Cd2Mn3O8 (C2/m): theory against experiment

Volume
- calculated, CHGNet 0.3.0 (machine-learned potential): 11.94 Å³/atom
- calculated, DFT (LDA): 10.72 Å³/atom
- calculated, DFT-PBEsol: 11.08 Å³/atom
- calculated, r2SCAN+U: 11.28 Å³/atom
- calculated, r2SCAN+rVV10: 11.09 Å³/atom
- calculated, WC: 11.12 Å³/atom
- calculated, PBE+U: 11.79 Å³/atom
- calculated, DFT-r2SCAN: 11.21 Å³/atom
- calculated, PET-OMat-S (machine-learned potential): 11.86 Å³/atom
- calculated, DFT-PBE: 11.56 Å³/atom
- lab: 11.22 Å³/atom (diffraction)